First-principles data

DFT (r2SCAN) predicts that AgCd$_3$ (Fm-3m) has a ΔE$_f$ of 0.0 eV per atom. As measured, AgCd3 (P63/mmc) has a formation enthalpy of -20 kJ/mol (298 K).

DFT (r2SCAN) gives LiPt2 (R-3m) a mean atomic volume of 14 A^3/atom. Measurements on LiPt2 (Fd-3m) find a volume of 18.29 Å³/atom (diffraction).